Calculated properties

According to DFT (r2SCAN), ZnMnCr4S8 (F-43m) has a per-axis rms displacement of Zn atoms from equilibrium at 0 K of 0.045 Å, a per-axis rms displacement of Mn atoms from equilibrium at 0 K of 0.045 Å, a per-axis rms displacement of Cr atoms from equilibrium at 0 K of 0.041 Å and a per-axis rms displacement of S atoms from equilibrium at 0 K of 0.048 Å. At the DFT (r2SCAN) level, hexagonal Dy2O3 shows a 1D RMS atomic displacement (O, 0 K) of 5.6 pm, a 1D RMS atomic displacement (O, 300 K) of 8.4 pm, a 1D RMS atomic displacement (Dy, 0 K) of 3.0 pm and a 1D RMS atomic displacement (Dy, 300 K) of 6.9 pm. According to r2SCAN with spin–orbit coupling, electrons in ScSbSe3 (P21/m) (remark: The undoped crystal's own electrons and holes change the coefficient by 10 μV/K or more up to 10¹⁹ per cm³ at 900 K, and the second set's often at heavier doping and lower temperature too. Those values hang on the gap, and on giving electrons and holes the same relaxation time. r2SCAN usually makes a gap too narrow. HSE06 gives these bands a gap of 1.08 eV) has a Seebeck coefficient S at T = 600 K and doping concentration 1e+18 cm⁻³ of -592 uV/K, a Seebeck coefficient S at T = 600 K and doping concentration 1e+19 cm⁻³ of -398 uV/K, a Seebeck coefficient S at T = 600 K and doping concentration 1e+20 cm⁻³ of -204 uV/K and a Seebeck coefficient S at T = 600 K and doping concentration 1e+21 cm⁻³ of -61 uV/K. According to hybrid DFT (HSE06), orthorhombic Nd2NiO4 (Cmce) has a high-frequency dielectric constant of 4.55, an optical refractive index of 2.13, a birefringence magnitude of 0.101, a sub-gap reflectivity R of 0.131 and an electronic polarizability of 11.9 Å³ per formula unit. According to DFT (r2SCAN), Mg2PdIn (P4/mmm) has a resistivity at room temperature with current parallel to a of 5.8 μΩ cm and a resistivity ρc at room temperature of 7.2 μΩ cm. According to r2SCAN with spin–orbit coupling, holes in chalcopyrite CdSnAs2 (I-42d) (remark: The undoped crystal's own electrons and holes change the coefficient by 10 μV/K or more up to 10¹⁹ per cm³ at 300 K, up to 10¹⁹ at 600 K and up to 10²⁰ at 900 K, and the second set's often at heavier doping and lower temperature too. Those values, of which some even have their sign reversed, hang on the gap, and on giving electrons and holes the same relaxation time. r2SCAN usually makes a gap too narrow. HSE06 gives these bands a gap of 0.25 eV) has a Seebeck coefficient S at T = 600 K and doping concentration 1e+18 cm⁻³ of -43 uV/K, a Seebeck coefficient S at T = 600 K and doping concentration 1e+19 cm⁻³ of 159 uV/K, a Seebeck coefficient S at T = 600 K and doping concentration 1e+20 cm⁻³ of 180 uV/K and a Seebeck coefficient S at T = 600 K and doping concentration 1e+21 cm⁻³ of 79 uV/K. At the DFT (r2SCAN) level, MgGe(SO4)3 (R3c) shows a powder SHG coefficient of 0.50 pm/V, a d_max for E(2ω) ∥ E(ω) of 0.72 pm/V and a Miller's delta of 0.145 pm/V. At the DFT (r2SCAN) level, SrHfGe2O7 (C2) (at a temperature of 600 K) shows a phonon frequency below which 50% of the heat is carried of 66 cm-1 and a phonon frequency below which 90% of the heat is carried of 283 cm-1. At the r2SCAN+U level, BaMn(BO3)2 (R-3) (at a temperature of 600 K) shows an a-axis lattice thermal conductivity of a single 100 nm grain of 3.5 W/m-K, a κL along b in a single 100 nm grain of 3.5 W/m-K and a lattice thermal conductivity κL of an individual 100 nm crystallite along the c axis of 1.1 W/m-K. According to DFT (r2SCAN), LaAgMo2O8 (I-4) (at 300 K) has a cubic force at classical thermal amplitudes (% of harmonic) of 15, a four-phonon share of heat-carrying phonon scattering in per cent of 14 and a tunnelling contribution as a percentage of thermal conductivity of 21. According to DFT (r2SCAN), Ca2MgWO6 (P21/c) has a per-axis rms displacement of Ca atoms from equilibrium at 298 K of 0.084 Å, a per-axis rms displacement of Mg atoms from equilibrium at 298 K of 0.069 Å, a per-axis rms displacement of W atoms from equilibrium at 298 K of 0.055 Å and a per-axis rms displacement of O atoms from equilibrium at 298 K of 0.080 Å. According to DFT (r2SCAN), LaEr3S6 (P21/m) has a S rms displacement from equilibrium along a, ⟨u_a²⟩^(1/2), at 298 K of 0.086 Å, an rms displacement of S along the b axis at 298 K of 0.086 Å and a S c-axis RMS displacement at 298 K of 0.085 Å. At the DFT (r2SCAN) level, Heusler Ru2HfSn (Fm-3m) shows an average phonon frequency of the Ru atoms of 184 cm-1, an average phonon frequency of the Hf atoms of 139 cm-1 and an average phonon frequency of the Sn atoms of 164 cm-1. According to r2SCAN with spin–orbit coupling, holes in Al6C3N2 (R-3m) (remark: The undoped crystal's own electrons and holes change the coefficient by 10 μV/K or more up to 10²⁰ per cm³ at 300 K, up to 10²¹ at 600 K and up to 10²¹ at 900 K, and the second set's often at heavier doping and lower temperature too. Those values, of which some even have their sign reversed, hang on the gap, and on giving electrons and holes the same relaxation time. r2SCAN can close a real gap. HSE06 gives these bands a gap of 0.40 eV) has a Seebeck coefficient S at T = 600 K and doping concentration 1e+18 cm⁻³ of -80 uV/K, a Seebeck coefficient S at T = 600 K and doping concentration 1e+19 cm⁻³ of -79 uV/K, a Seebeck coefficient S at T = 600 K and doping concentration 1e+20 cm⁻³ of -58 uV/K and a Seebeck coefficient S at T = 600 K and doping concentration 1e+21 cm⁻³ of 82 uV/K. At the DFT (r2SCAN) level, Ba2ZnSbP (P21/m) shows an explicit (electron-phonon) part of the temperature derivative of the energy gap at room temperature of -0.20 meV/K, a zero-point vibrational correction to the bandgap without lattice expansion of -53 meV and a phonon-induced band gap shift at room temperature (fixed lattice, including zero-point motion) of -97 meV. According to r2SCAN+rVV10, spinel CdSc2Se4 has a per-axis rms displacement of Cd atoms from equilibrium at 298 K of 0.115 Å, a per-axis rms displacement of Sc atoms from equilibrium at 298 K of 0.108 Å and a per-axis rms displacement of Se atoms from equilibrium at 298 K of 0.102 Å. According to r2SCAN and r2SCAN+rVV10, HgCd3S4 (Pmn21) has a frequency of the highest polar LO mode of 300 cm-1. According to r2SCAN with spin–orbit coupling, electrons in ScO2 (C2/m) has a peak thermoelectric power factor per relaxation time at room temperature of 20 ×10¹⁰ W/(m K² s), a peak thermoelectric power factor per relaxation time at 600 K of 41 ×10¹⁰ W/(m K² s) and a peak thermoelectric power factor per relaxation time at 900 K of 56 ×10¹⁰ W/(m K² s). According to r2SCAN+U and HSE06, GaVO3 (Cmcm) has a frequency of the highest polar LO mode of 774 cm-1. At the DFT (r2SCAN) level, NaAlMo2O8 (C2/c) shows a Na rms displacement from equilibrium along a, ⟨u_a²⟩^(1/2), at 298 K of 0.172 Å, an rms displacement of Na along the b axis at 298 K of 0.129 Å, a Na c-axis RMS displacement at 298 K of 0.135 Å, an Al rms displacement from equilibrium along a, ⟨u_a²⟩^(1/2), at 298 K of 0.074 Å, an rms displacement of Al along the b axis at 298 K of 0.084 Å and an Al c-axis RMS displacement at 298 K of 0.099 Å. As measured, MgTi2O2(PO4)2 (P21/c) has a band gap of 3.37 eV (powder, diffuse reflectance). At the DFT (r2SCAN) level, MgTi2O2(PO4)2 (P21/c) shows a calculated energy gap of 3.69 eV. According to r2SCAN with spin–orbit coupling, ZnP (Pbca) (remark: The undoped crystal's own electrons and holes change the coefficient by 10 μV/K or more up to 10¹⁸ per cm³ at 900 K, and the second set's often at heavier doping and lower temperature too. Those values hang on the gap, and on giving electrons and holes the same relaxation time. r2SCAN usually makes a gap too narrow. HSE06 gives these bands a gap of 1.41 eV) has an intrinsic carrier concentration at 600 K of 2.7e+15 per cm³ and an intrinsic carrier concentration at 900 K of 1.6e+17 per cm³. At the hybrid DFT (HSE06) level, holes in DyIrSi3 (I4mm) shows a Seebeck coefficient S at T = 900 K and doping concentration 1e+18 cm⁻³ of 5 uV/K, a Seebeck coefficient S at T = 900 K and doping concentration 1e+19 cm⁻³ of 5 uV/K, a Seebeck coefficient S at T = 900 K and doping concentration 1e+20 cm⁻³ of 5 uV/K and a Seebeck coefficient S at T = 900 K and doping concentration 1e+21 cm⁻³ of 4 uV/K. According to DFT (r2SCAN), Hf5Si4 (P41212) (at 600 K) has a phonon frequency below which 50% of the heat is carried of 52 cm-1 and a phonon frequency below which 90% of the heat is carried of 78 cm-1. At the HSE06 with spin–orbit coupling level, holes in KTlO (C2/m) shows a Seebeck coefficient S at room temperature and doping concentration 1e+18 cm⁻³ of 607 uV/K, a Seebeck coefficient S at room temperature and doping concentration 1e+19 cm⁻³ of 410 uV/K, a Seebeck coefficient S at room temperature and doping concentration 1e+20 cm⁻³ of 219 uV/K and a Seebeck coefficient S at room temperature and doping concentration 1e+21 cm⁻³ of 71 uV/K. At the r2SCAN+rVV10 level, Ca2CdAs2 (Cmc21) (at a temperature of 600 K) shows a phonon frequency below which 50% of the heat is carried of 36 cm-1 and a phonon frequency below which 90% of the heat is carried of 120 cm-1. According to DFT (r2SCAN), ZrIrSi (Pnma) has an electron-phonon resistivity at 300 K of 98.0 μΩ cm. At the r2SCAN with spin–orbit coupling level, Hg4Te3S (P-4m2) (remark: The undoped crystal's own electrons and holes change the coefficient by 10 μV/K or more up to 10¹⁹ per cm³ at 300 K, up to 10²⁰ at 600 K and up to 10²⁰ at 900 K, and the second set's often at heavier doping and lower temperature too. Those values, of which some even have their sign reversed, hang on the gap, and on giving electrons and holes the same relaxation time. r2SCAN usually makes a gap too narrow. HSE06 gives these bands a gap of 0.02 eV) shows a Seebeck coefficient at zero doping and 300 K with 1/τ(E) ∝ DOS(E) of -134 uV/K, a Seebeck coefficient at zero doping and 600 K with 1/τ(E) ∝ DOS(E) of -109 uV/K and a Seebeck coefficient at zero doping and 900 K with 1/τ(E) ∝ DOS(E) of -92 uV/K. At the HSE06 with spin–orbit coupling level, holes in Y2Cu2O2SeS (P4mm) shows a Seebeck coefficient S at T = 600 K and doping concentration 1e+18 cm⁻³ of 680 uV/K, a Seebeck coefficient S at T = 600 K and doping concentration 1e+19 cm⁻³ of 483 uV/K, a Seebeck coefficient S at T = 600 K and doping concentration 1e+20 cm⁻³ of 291 uV/K and a Seebeck coefficient S at T = 600 K and doping concentration 1e+21 cm⁻³ of 124 uV/K. According to DFT (r2SCAN), Ba2Sb2O7 (Imma) (remark: without LO-TO splitting) has a highest-frequency Γ mode without LO–TO splitting of 735 cm-1. According to DFT (r2SCAN), HfTi2Ni4Sb4 (I-42m) (at a temperature of 300 K) has a lattice thermal conductivity along the a axis of 8.9 W/m-K, a lattice contribution to the b-axis thermal conductivity of 8.9 W/m-K and a κph ∥ c of 9.0 W/m-K. According to r2SCAN with spin–orbit coupling, electrons in monoclinic SiP2O7 has a Seebeck coefficient S at room temperature and doping concentration 1e+18 cm⁻³ of -412 uV/K, a Seebeck coefficient S at room temperature and doping concentration 1e+19 cm⁻³ of -220 uV/K and a Seebeck coefficient S at room temperature and doping concentration 1e+20 cm⁻³ of -75 uV/K.